Simulation summary

According to r2SCAN, MnKH$_3$ (Pm$\bar{3}$m, No. 221) has a volume of 12.3 A^3/atom.

At the PBE level, Ti$_2$WNbO$_8$ (Pm, No. 6) ((100) plane strained biaxially by +3.6%) shows a mean density of states in a window of roughly ±0.4 eV centred on E$_F$ of 0.511 states/eV per atom.

According to r2SCAN, GaAl3N4 (P-43m) has a directionally averaged hole effective mass (harmonic mean) of 0.640 m_0.

At the GW (G0W0 from PBE) level, silicon (Si) (C2/m, No. 12) shows a calculated bandgap of 0.70 eV. Experiment gives Si (Fd-3m) a band gap of 1.11 eV (indirect).

At the PBE level, BiAl3O6 (Pm) shows an electron effective mass of 0.70 m_0.

According to PBE, B2 RuAl (Pm-3m) (+1.2% uniaxial strain along [001]) (remark: without LO-TO splitting) has a maximum zone-center phonon frequency (no LO-TO splitting) of 308 cm⁻¹.

According to PBEsol, Ga$_5$Co$_2$Ru$_3$ (R$\bar{3}$m, No. 166) (+3% biaxial strain parallel to (0001), zero out-of-plane strain) has a calculated bandgap of 0.00 eV.

According to SCAN, Y4GaN5 (R3m) has an electron effective mass of 0.23 m_0.

At the RPBE level, hcp cadmium (at 8 gigapascals) shows a volume of 20.8 A^3/atom. In experiments on Cd (P63/mmc) at ambient pressure, the volume is 21.59 Å³/atom (diffraction).

At the r2SCAN level, Ga4As3Bi (Pmm2) shows a softest optical mode frequency at q = 0 (negative if unstable) of 46.36 cm⁻¹.

At the PBE level, ordered GaP$_{0.625}$As$_{0.375}$ (Pm, No. 6) ((100) plane strained biaxially by +0.5%) shows a volume of 22.0 A^3/atom.

At the PBEsol level, AlIrBi$_2$O$_6$ (P4/mmm, No. 123) shows a volume of 11.5 A^3/atom.

At the HSE06 level, Janus SnSSe (P3m1, No. 156) shows a calculated direct band gap of 1.868 eV.

According to PBEsol, a sheet of LiSbSe2 (+1% biaxial strain in its plane) (remark: doubtful) has a work function of 4.69 eV.

According to r2SCAN, TaHf (P$\bar{3}$m1, No. 164) has a formation energy of 0.27 eV atom⁻¹.

According to optB88-vdW, Mn$_2$OS (P$\bar{6}$m2, No. 187) (at 10 gigapascals) has a magnetic moment of 1.15 μ_B/atom.

At the HSE06@PBE level, a sheet of SnGeS2 (-1.5% uniaxial strain in its plane, at right angles to a shortest lattice vector) shows a calculated bandgap of 1.51 eV.

At the PBEsol level, hcp yttrium shows a volume of 31.3 A^3/atom. As measured, it has a volume of 33.01 Å³/atom (diffraction).

At the LDA level, ordered Sn$_{0.25}$Ge$_{0.75}$ (P3m1, No. 156) ((0001) plane strained biaxially by +0.8%) shows a mean density of states in a window of roughly ±0.2 eV centred on E$_F$ of 0.062 states/eV per atom, a ΔE vs. the undeformed cell of 1.418 meV per atom and a mean biaxial stress (tension positive) of 1.180 GPa.

At the PBE level, ScYO3 (R-3c) (at 10 GPa) shows a directionally averaged hole effective mass (harmonic mean) of 0.814 m_0.

At the PBEsol level, ScGa3O6 (Cm) shows a formation energy of -2.25 eV atom⁻¹.

At the PET-OMat-S (machine-learned potential) level, Ti$_3$SiO$_8$ (C2/m, No. 12) ((001) plane strained biaxially by +1.6%) shows a ΔE vs. the undeformed cell of 5.413 meV per atom and a mean biaxial stress (tension positive) of 5.473 GPa.

According to LDA, a freestanding sheet of ReW3Se6Te2 (remark: doubtful) has a work function of 4.15 eV.

According to GW (G0W0 from PBE), ordered Sc$_{0.5}$Al$_{0.5}$N (R$\bar{3}$m, No. 166) has a calculated bandgap of 1.93 eV.